At the MS2 level, rhombohedral AuYOSe in #160 shows a density of electronic states g(E) within roughly 0.2 eV on either side of the Fermi level of 0.202 states/eV per atom and a mean magnitude of the group velocity on the Fermi surface of 2.477 10⁵ m/s. According to PBEsol, Fe2CoMn in P4/mmm (on the lattice of Fe2CoPd) has a mean nearest-neighbour distance of 2.501 Å and a mean distance between the manganese site and the 12 closest atoms of 2.629 Å. At the vdW-DF-C09 level, hexagonal WS3 in #191 (remark: doubtful: it includes the strain energy of another functional's geometry) shows a formation enthalpy of -0.26 eV atom⁻¹. When unstrained WO3 (P21/c) is measured, the electron mass is 0.9 m_e (298 K, approximate value). At the r2SCAN level, tetragonal WO3 in #129 (biaxial ε_∥ = -1%, (100) plane) (remark: doubtful) shows an electron effective mass of 0.27 m₀. According to LDA, tetragonal CsN2 in #139 has a theoretical VBM–CBM gap of 0.00 eV. According to PBEsol, monoclinic Ni3PdGe2Si2 in #6 (+3% [001] uniaxial strain) has a theoretical VBM–CBM gap of 0.00 eV. According to rev-vdW-DF2, orthorhombic PdSeS in #29 (remark: doubtful) has a density of electronic states g(E) within roughly 0.4 eV on either side of the Fermi level of 0.198 states/eV per atom. According to PBE+U, monoclinic Cr3MnCa2O9 in #11 has a lattice parameter along the a axis of 8.986 Å, a lattice parameter b of 2.995 Å, a c-axis length of 12.45 Å and an angle β between the conventional lattice vectors a and c of 106.0 degrees. At the r2SCAN level, monoclinic ordered Sn0.125Si0.875C in #8 (at 9 gigapascals) shows a volume of 10.5 A^3/atom. At the PBEsol level, Mg2SSe in R3m shows a static k value of 7.1. According to MEAM (force field), Fe3Co2Ni7 in Amm2 (+2% uniaxial strain along [001], other dimensions held) has an elastic strain energy of 4.252 meV/atom and a σ (uniaxial, tension positive) of 5.870 GPa. According to PBE, orthorhombic ordered TiSi0.5Ge0.5 in #47 (biaxial ε_∥ = -3%, (001) plane) has a lattice parameter along the a axis of 3.552 Å, a lattice parameter b of 3.674 Å, a c-axis length of 4.636 Å, a ρ of 5.392 g/cc, a mean nearest-neighbour distance of 2.555 Å and a smallest first-neighbour distance of silicon of 2.555 Å. According to PBE, trigonal ordered Al0.5Ga0.5N in #156 has a static k value of 9.7. At the PBE level, rhombohedral Ga2S3 in #167 (using the In2S3 cell parameters) (remark: doubtful) shows a density of electronic states g(E) within roughly 0.2 eV on either side of the Fermi level of 0.025 states/eV per atom. At the PBE+D3(BJ) level, trigonal ZnCd2I6 in #164 shows an electron effective mass of 0.43 m₀. According to PBE, SiGe in Pm (-1.6% uniaxial strain along [010]) has a maximum first-shell bond length around silicon of 2.449 Å and an avg. transverse strain ε_T of 0.287 %. According to PBEsol, matlockite-type BaFI in P4/nmm has a lowest ω_opt(Γ) (< 0 if imaginary) of 65.98 1/cm, an orientationally averaged electronic relative permittivity ε_r,∞ of 3.903, a long-wavelength index of refraction (isotropic average) of 1.976 and an extraordinary minus ordinary refractive index of -0.048. Measurements on unstrained Ga2CdSe4 (I-4) find an electron mass of 0.14 m_e (single crystal, 13 K, analysis of measured exciton spectra). At the PBEsol level, defect chalcopyrite Ga2CdSe4 (biaxial ε_∥ = -1%, (110) plane) shows an electron effective mass of 0.13 m₀. At the PBE level, hexagonal NbAgLi2O4 in #187 (at 12 gigapascals) shows a volume of 11.6 A^3/atom. According to PBE+D3(BJ), Mo3WSe8 in Pmm2 (+1.5% biaxial strain in the (010) plane) has a hole conductivity effective mass (directional harmonic mean) of 0.816 m₀, an elastic strain energy of 5.664 meV/atom and a direction-averaged in-plane stress σ_ip (positive for tension) of 3.182 GPa. In the lab, HfC (Fm-3m) shows a formation enthalpy of -1.193 eV/atom (B1, 298 K). According to PBE, rock-salt HfC in Fm-3m has a formation enthalpy of -0.99 eV atom⁻¹. According to LDA, Ge2As2Te5 in P-3m1 (-1% biaxial strain in the (0001) plane) has a volume of 25.9 A^3/atom. According to r²SCAN+rVV10, orthorhombic AlBN2 in #25 has a lattice parameter along the a axis of 2.754 Å, a lattice parameter b of 6.252 Å, a c-axis length of 4.990 Å, a ρ of 2.544 g/cc and a mean nearest-neighbour distance of 1.534 Å. At the LAK level, rhombohedral AlGaAu in #166 shows a density of electronic states g(E) within roughly 0.2 eV on either side of the Fermi level of 0.270 states/eV per atom. At the PBEsol level, tetragonal Bi2Zn4S in #123 shows a density of electronic states g(E) within roughly 0.2 eV on either side of the Fermi level of 0.382 states/eV per atom. At the PBE level, ScInAl4N6 in Cm (remark: doubtful: it includes the strain energy of another functional's geometry) shows a formation enthalpy of -1.18 eV atom⁻¹. At the PBEsol level, hexagonal CuLi4AsF3 in #191 (+2.25% [0001] uniaxial strain) shows a theoretical VBM–CBM gap of 0.00 eV. In the lab, TiYO3 (orthorhombic GdFeO3-type perovskite, Pnma) shows a saturation moment per atom of 0.168 μB (single crystal, 5 K, SQUID magnetometry). At the LAK level, rhombohedral TiYO3 in #167 shows a magnetization M of 0.20 μB/atom. According to MACE-MPA-0+D3(BJ) (machine-learned potential), NaNbO3 in R3c (remark: without LO-TO splitting) has an ω_max(Γ) of 902 1/cm. At the PET-OMat-S (machine-learned potential) level, rhombohedral CuPTe2 in #166 shows a formation enthalpy of 0.15 eV atom⁻¹. According to MEAM (force field), orthorhombic Ni2Pd in #71 (biaxial ε_∥ = -1%, (010) plane) has a volume of 12.3 A^3/atom. At the GFN1-xTB (tight binding) level, monoclinic HfSi5N8 in #6 (remark: doubtful) shows an electron effective mass of 6.01 m₀.